{"compound": "LiTa3", "space_group": "Pm-3n", "method": "optB86b-vdW", "volume [Å³ per atom]": 17.0}
{"compound": "wurtzite InSb", "space_group": "P63mc", "method": "PBEsol", "remark": "doubtful", "elastic constant C44 [GPa]": 15.96, "ν_VRH": 0.314, "theoretical Vickers hardness (H_v, empirical model) [GPa]": 2.755, "longitudinal wave speed c_L in a polycrystal [km/s]": 3.441, "shear sound speed (polycrystalline) [km/s]": 1.794, "θ_D from elastic constants [K]": 183.3, "experiment": "InSb (F-43m): Poisson's ratio 0.298 (isotropic average of measured elastic constants), Knoop hardness 220 kgf/mm², or 2.16 GPa (25 g load, orientation-dependent), longitudinal speed of sound 3.59 km/s (293 K), transverse speed of sound 1.91 km/s (293 K), Debye temperature 202 K"}
{"compound": "CrN3NbZr", "space_group": "Imm2", "system": "(001) in-plane biaxial strain of -2.25%, no out-of-plane cell relaxation", "method": "PBEsol", "density of states N(E) averaged over approximately E_F ± 0.2 eV [states/eV per atom]": 0.447, "spin polarization near the Fermi level [%]": 4.51, "maximum local spin moment [μB]": 2.131, "E_strained − E_unstrained [meV/atom]": 23.61, "average in-plane stress (tensile positive) [GPa]": -16.67}
{"compound": "Sb4Sn3", "space_group": "P63/m", "method": "MS2", "remark": "doubtful: it includes the strain energy of another functional's geometry", "heat of formation [eV per atom]": 0.11}
{"compound": "KScZr2O6", "space_group": "Amm2", "system": "at 16 GPa", "method": "PBEsol", "longest K bond length in the first coordination shell [angstrom]": 3.481, "relative volume variation [%]": -9.373}
{"compound": "ScTaPd2Ge2", "space_group": "R3m", "method": "PBE", "direction-averaged hole mass m_h (harmonic mean) [m_e]": 0.791}
{"compound": "AlGaN3Sc", "space_group": "I4mm", "system": "+1.5% strain applied along the [110] axis", "method": "MACE-MPA-0 (machine-learned potential)", "volume [Å³ per atom]": 10.2}
{"compound": "TiSe", "space_group": "Pnma", "method": "PBEsol", "density of states N(E) averaged over approximately E_F ± 0.2 eV [states/eV per atom]": 0.540}
{"compound": "double perovskite CrFeLa2O6", "space_group": "R-3", "method": "AM05", "remark": "not the ground state; doubtful: it includes the strain energy of another functional's geometry", "heat of formation [eV per atom]": -2.62}
{"compound": "AsIn2P", "space_group": "R3m", "system": "biaxial ε_∥ = +1.5%, (0001) plane", "method": "GFN1-xTB (tight binding)", "volume [Å³ per atom]": 27.7}
{"compound": "germanium(IV) oxide", "space_group": "P42/mnm", "system": "in the TiO2 lattice", "method": "PBEsol", "lowest zone-center optical phonon frequency (negative if imaginary) [cm^-1]": 178.3}
{"compound": "zirconium titanate", "space_group": "Cmmm", "system": "biaxial ε_∥ = +2.4%, (001) plane", "method": "LDA", "computed energy band gap [eV]": 2.08, "experiment": "unstrained ZrTiO4 (alloy, Pbcn): band gap 3.65 eV (diffuse reflectance at room temperature)"}
{"compound": "stannous telluride", "space_group": "Fm-3m", "system": "in the GeTe lattice", "method": "LDA", "bulk modulus K [GPa]": 99, "experiment": "unstrained SnTe (cubic, Fm-3m): bulk modulus 45.7 GPa (single crystal, 80 K, from single-crystal elastic constants)"}
{"compound": "Ag3In", "space_group": "Fm-3m", "system": "in the InSn3 lattice", "method": "PBEsol", "density of states N(E) averaged over approximately E_F ± 0.2 eV [states/eV per atom]": 0.376}
{"compound": "CrGe2MoTe6", "system": "isolated sheet, in-plane strain: +2%, biaxial", "method": "HSE06", "maximum local spin moment [μB]": 3.511}
{"compound": "MoO6W", "space_group": "P4/mmm", "system": "biaxial ε_∥ = +1.5%, (001) plane", "method": "r²SCAN", "lowest zone-center optical phonon frequency (negative if imaginary) [cm^-1]": -446.0}
{"compound": "Se5Ta2Te3W2", "space_group": "P3m1", "system": "biaxial ε_∥ = +3%, (0001) plane", "method": "rev-vdW-DF2", "remark": "doubtful: the average over energy may be far from the value at the Fermi level itself, and can even change the other way", "density of states N(E) averaged over approximately E_F ± 0.4 eV [states/eV per atom]": 0.388}
{"compound": "In2S6Zn3", "space_group": "P3m1", "system": "(0001) in-plane biaxial strain of +3.6%, no out-of-plane cell relaxation", "method": "r2SCAN+D4", "computed minimum direct energy gap [eV]": 0.215, "experiment": "unstrained In2S6Zn3 (P3m1): band gap 2.8 eV (optical absorption)"}
{"compound": "GaO4TlZn", "space_group": "R3m", "method": "PBE0", "computed energy band gap [eV]": 2.43}
{"compound": "MoO4W", "space_group": "Cmmm", "system": "+0.75% strain applied along the [010] axis", "method": "r²SCAN", "density of states at the Fermi level [states/eV per atom]": 0.276, "E_strained − E_unstrained [meV/atom]": 1.212, "uniaxial normal stress (compression negative) [GPa]": 4.845}
{"compound": "MgO2Zn", "space_group": "P3m1", "system": "-0.8% strain applied along the [0001] axis", "method": "PBE+D3", "direction-averaged hole mass m_h (harmonic mean) [m_e]": 1.007}
{"compound": "SnGeO4", "space_group": "P2/c", "system": "+2% biaxial strain in the (001) plane", "method": "rigid-ion Morse (force field)", "E_strained − E_unstrained [meV/atom]": 10.57, "average in-plane stress (tensile positive) [GPa]": 7.707}
{"compound": "Cu3Te2", "space_group": "P4mm", "system": "(001) in-plane biaxial strain of +4.5%, no out-of-plane cell relaxation", "method": "PBEsol", "computed energy band gap [eV]": 0.00}
{"compound": "GaInP2", "space_group": "Pmn21", "method": "PBEsol", "longest Ga bond length in the first coordination shell [angstrom]": 2.397}
{"compound": "zinc-blende CdS", "space_group": "F-43m", "method": "LAK", "volume [Å³ per atom]": 26.6, "experiment": "volume 24.81 Å³/atom (diffraction)"}
{"compound": "GePd4Si3", "space_group": "R3", "method": "PET-OMat-S (machine-learned potential)", "volume [Å³ per atom]": 15.0}
{"compound": "orthorhombic Ba2Cu3O7Y", "method": "r²SCAN", "volume [Å³ per atom]": 13.2, "experiment": "volume 13.24 Å³/atom (diffraction)"}
{"compound": "indium(II) telluride", "system": "isolated sheet, in-plane strain: +0.5%, biaxial", "method": "PBE", "avg. NN distance r_NN [angstrom]": 2.855, "vertical height h between the lowest and highest atoms [angstrom]": 5.579, "shortest Te nearest-neighbour distance [angstrom]": 2.889, "longest Te bond length in the first coordination shell [angstrom]": 2.889}
{"compound": "columbium", "method": "PBE", "density of states N(E) averaged over approximately E_F ± 0.2 eV [states/eV per atom]": 1.529, "average electron speed at the Fermi level [10⁵ m/s]": 5.603, "G_H [GPa]": 26.40, "aggregate Young's modulus Y (VRH) [GPa]": 75.31, "elastic constant C11 [GPa]": 244.8, "elastic constant C12 [GPa]": 132.7, "experiment": "shear modulus 39 GPa (bcc), Young's modulus 103.95 GPa (bcc, 293 K), C11 246 GPa (single crystal, 300 K), C12 139 GPa (bcc, single crystal)"}
{"compound": "HfS2SnTe2", "space_group": "P3m1", "system": "biaxial ε_∥ = +0.5%, (0001) plane", "method": "PBE+D3(BJ)", "(0001) out-of-plane strain [%]": -0.355}
{"compound": "SrPbZr2O6", "space_group": "Pmm2", "system": "-3.6% uniaxial strain along [010]", "method": "MACE-MPA-0+D3(BJ) (machine-learned potential)", "volume [Å³ per atom]": 14.6}
{"compound": "Cd2Hg3MgSe6", "space_group": "P3m1", "system": "+1% strain applied along the [1-100] axis", "method": "PET-OMat-S (machine-learned potential)", "E_strained − E_unstrained [meV/atom]": 0.418, "uniaxial normal stress (compression negative) [GPa]": 0.437}